Calculated properties

* wurtzite zinc telluride: PET-MAD-S 1.6 (machine-learned potential) volume 28.5 Å³/atom [expt.: volume 27.59 Å³/atom (diffraction)]
* ordered GeS$_{1.75}$Se$_{0.25}$ (space group #160): PET-OMAD-S (machine-learned potential) volume 19.1 Å³/atom
* Mg$_4$N$_4$Re (space group #215), +1.5% equibiaxial strain in (001): PBEsol volume 12.7 Å³/atom
* CaSrPt2O6 (space group P-6m2): PBEsol volume 13.5 Å³/atom
* BiSeS (space group C2/m): PBE+D3(BJ) volume 24.9 Å³/atom
* hcp elemental silver (space group #194): GFN1-xTB (tight binding) volume 18.9 Å³/atom [expt.: volume 17.81 Å³/atom (diffraction)]
* CMo$_5$N$_7$Ti$_3$ (space group #8), +1.2% equibiaxial strain in (010): PBE volume 10.2 Å³/atom
* Nb4BCO2 (space group P-3m1): PBEsol volume 11.4 Å³/atom
* Hf$_3$PtSi$_4$ (space group #6): PET-OMat-S (machine-learned potential) volume 17.0 Å³/atom
* CdS (cadmium sulphide) (space group #156), +1.5% equibiaxial strain in (0001): Stillinger-Weber (force field) volume 25.4 Å³/atom [expt.: unstrained CdS (F-43m): volume 24.81 Å³/atom (diffraction)]
* Co8SiGe3 (space group P-6m2), at 2.5 GPa: r2SCAN volume 10.9 Å³/atom
* Au2CuCl3 (space group P-3m1): optB88-vdW volume 19.5 Å³/atom
* BiNbO$_4$ (bismuth niobate) (space group #65): PBEsol volume 14.0 Å³/atom [expt.: BiNbO4 (P-1): volume 13.55 Å³/atom (diffraction)]
* ordered Ga$_{0.5}$Al$_{0.5}$N (space group #26): PBEsol volume 10.9 Å³/atom
* CuMg$_4$P$_3$ (space group #187), 1 GPa: PET-OMat-S (machine-learned potential) volume 18.7 Å³/atom
* CuO (copper(II) oxide) (space group #186): PBE+D3(BJ) volume 11.4 Å³/atom [expt.: CuO (C2/c): volume 10.11 Å³/atom (diffraction)]